L10 AuCu, uniaxial strain ε = -1.6% along [001] by r²SCAN -> volume per atom 15 Å³/atom; vs measured: unstrained AuCu (P4/mmm): volume 14.39 Å³/atom (diffraction)
Na<sub>2</sub>CdSiSe<sub>4</sub> in I-4, #82 by PBEsol -> Debye temperature (elastic) 143.7 K
barium rhodium boride BaRh<sub>3</sub>B<sub>2</sub> in P6/mmm, #191, (0001) in-plane biaxial strain of +2% by HSE06 -> near-Fermi-level density of states (DOS, window half-width ≈ 0.2 eV) 0.226 states/eV per atom, energy relative to the unstrained structure 14.23 meV/atom, average of the two in-plane principal stresses (tension taken as positive) 7.996 GPa
TiSiC<sub>2</sub> in P-4m2, #115, at 1.5 gigapascals by PBEsol -> volume per atom 12 Å³/atom
indium gallium yttrium nitride InGaY<sub>2</sub>N<sub>4</sub> in R3m, #160, uniaxial strain ε = +1.2% along [11-20] by PBEsol -> lowest zone-center optical phonon frequency (negative if imaginary) 41.12 cm^-1
LiNCO in Cmcm, #63 by G0W0+BSE -> binding energy of the lowest Q = 0 exciton 3.054 eV, energy of the first bright exciton 6.709 eV, n<sub>BSE</sub>(589 nm) 1.694
In2Ga3P3Bi2 in R3m by r2SCAN+SOC -> volume per atom 27 Å³/atom
intermetallic ScZrZn<sub>2</sub> in Fm-3m, #225 by HSE06 (remark: without LO-TO splitting) -> ω<sub>max</sub>(Γ) 231 cm^-1
intermetallic Ti<sub>3</sub>Pb in Cmcm, #63 by EAM (force field) -> volume per atom 22 Å³/atom
In<sub>6</sub>PSb<sub>5</sub> in C222, #21, at 1.5 gigapascals by HSE06 -> volume per atom 32 Å³/atom
SrLiAuGeS<sub>2</sub>Se<sub>2</sub> in P1, #1 by r²SCAN -> bulk modulus B<sub>0</sub> 34 GPa
antiperovskite Ti<sub>3</sub>InN, (001) in-plane biaxial strain of +2%, no out-of-plane cell relaxation by r²SCAN -> energy relative to the unstrained structure 10.01 meV/atom, average of the two in-plane principal stresses (tension taken as positive) 5.450 GPa
BaO3 in Aea2, at 2.5 GPa by PBE0+SOC -> volume per atom 16 Å³/atom
Co3TlAl2 in P4/mmm by PBEsol -> C<sub>33</sub> 242.7 GPa, C<sub>44</sub> 86.93 GPa, polycrystalline Poisson's ratio ν (Hill average) 0.285, longitudinal sound speed in the polycrystalline material 5.450 km s⁻¹, isotropic aggregate V<sub>S</sub> 2.991 km s⁻¹, Debye temperature (elastic) 425.4 K
InAl<sub>7</sub>N<sub>5</sub>AsP<sub>2</sub> in Pm, #6, uniaxial strain ε = -1% along [010] by r²SCAN -> cell parameter a 6.026 angstrom, b-axis length 3.417 angstrom, c lattice constant 11.22 angstrom, density 3.671 g cm⁻³, mean nearest-neighbour (NN) spacing 2.013 angstrom, shortest P–neighbor distance in the first coordination shell 2.229 angstrom
potassium magnesium antimonide KMg<sub>4</sub>Sb<sub>3</sub> in R-3m, #166, (0001) in-plane biaxial strain of +1% by r²SCAN -> energy relative to the unstrained structure 1.661 meV/atom, average of the two in-plane principal stresses (tension taken as positive) 0.858 GPa
Ca2P in Pnnm by HSE12s -> volume per atom 32 Å³/atom
Zr<sub>3</sub>O<sub>2</sub>S in P6<sub>3</sub>/mmc, #194 by r²SCAN -> density 6.734 g cm⁻³, mean nearest-neighbour (NN) spacing 2.352 angstrom, cell parameter a 3.362 angstrom, c lattice constant 17.02 angstrom, mean bond length between the O site and its 6 nearest neighbours 2.310 angstrom
fluorite-type cobalt disilicide in Fm-3m, #225 by optB88-vdW (remark: doubtful) -> near-Fermi-level density of states (DOS, window half-width ≈ 0.4 eV) 0.325 states/eV per atom
beta-calcium by PET-OMAD-S (machine-learned potential) -> structural energy difference ΔE relative to the fcc phase 8.00 meV/atom
InAl2N3 in Imm2, +2.4% biaxial strain in the (001) plane by PBEsol -> energy relative to the unstrained structure 8.881 meV/atom, average of the two in-plane principal stresses (tension taken as positive) 4.895 GPa
Hg6S5Se in R3m by Stillinger-Weber (force field) (remark: without LO-TO splitting) -> ω<sub>max</sub>(Γ) 347 cm^-1
K2CaCd2Te4 in C2/m by PBEsol -> CBM effective mass 0.19 m_0
Ag<sub>2</sub>ZnSiSSe<sub>3</sub> in Cm, #8, (100) in-plane biaxial strain of -0.8% by PBEsol -> energy relative to the unstrained structure 0.929 meV/atom, average of the two in-plane principal stresses (tension taken as positive) -0.816 GPa